Q: What does LAK give for MoCl3 (space group Pm-3m)?
A: The volume is 28.4 Å³ per atom.
Experimentally, MoCl3 (C2/c) has a volume of 22.32 Å³/atom (diffraction).

Q: What does DFT (r2SCAN) give for LiCoAs2O7 (space group C2)?
A: The net magnetic moment is 0.00 μB per atom.

Task: estimate the HSE03 result for Pt3In (space group I4/mmm).
Answer: density of states within about 0.2 eV of the Fermi level 0.626 states/eV per atom and mean Fermi velocity 4.726 10⁵ m/s

Task: estimate the DFT-PBEsol result for GaHf3C2 (space group P6_3/mmc).
Answer: formation energy -0.93 eV per atom

Q: What does DFT (r2SCAN) give for LaY2ScP4 (space group Imma) (-1.5% biaxial strain in the (001) plane)?
A: The lattice constant a is 7.959 Å, the lattice constant b is 11.24 Å, the lattice constant c is 8.157 Å, the density is 4.419 g/cm³, the mean distance to the nearest neighbour is 2.794 Å and the shortest distance from Sc to its first shell of neighbours is 2.812 Å.

Task: estimate the HISS result for Fe4CoNi15 (space group P4/mmm) (-1% uniaxial strain along [110]).
Answer: computed band gap 0.00 eV

Task: estimate the DFT-PBEsol result for ScTa2Ga4 (space group I4/mmm).
Answer: density of states within about 0.2 eV of the Fermi level 0.389 states/eV per atom

Task: estimate the PET-OMAD-S+D3(BJ) (machine-learned potential) result for CClN (space group I4mm) (at 1.5 GPa).
Answer: volume 19.3 Å³ per atom
In experiments on CClN (Pmmn) at ambient pressure, the volume is 21.63 Å³/atom (diffraction).

Task: estimate the HSEsol result for ordered Cd0.2Hg0.8Se0.4Te0.6 (space group C2/m) (at 1.5 GPa).
Answer: computed band gap 0.00 eV

Q: What does hybrid DFT (HSE06) give for Al4CuNi2 (space group R-3m) (remark: doubtful: it includes the strain energy of another functional's geometry)?
A: The formation energy is -0.52 eV per atom.

Task: estimate the DFT-PBEsol result for NiPt2Mn3Fe2 (space group Amm2).
Answer: density 12.32 g/cm³, mean distance to the nearest neighbour 2.484 Å, lattice constant a 3.199 Å, lattice constant b 5.482 Å, lattice constant c 11.15 Å and mean distance from the Mn site to its 13 nearest neighbours 2.654 Å

Task: estimate the DFT (r2SCAN) result for MoHgBa2O6 (space group Fm-3m).
Answer: computed smallest direct gap 2.491 eV

Task: estimate the MACE-MPA-0 (machine-learned potential) result for ZnBa3Se4 (space group R-3c).
Answer: elastic constant C44 16.09 GPa, Poisson's ratio (Hill average) 0.270, longitudinal speed of sound in a polycrystal 3.518 km/s, transverse speed of sound in a polycrystal 1.975 km/s and elastic Debye temperature 203.3 K

Q: What does DFT-PBEsol give for ordered PbMg3Se2Te1.5S0.5 (space group Fmm2)?
A: The mean electron effective mass is 0.33 electron masses.

Q: What does PET-OMat-S (machine-learned potential) give for GaNiPd2 (space group P4/mmm)?
A: The bulk modulus is 162 GPa.

Q: What does DFT (r2SCAN) give for NaBaHgBi (space group F-43m)?
A: The computed smallest direct gap is 1.084 eV.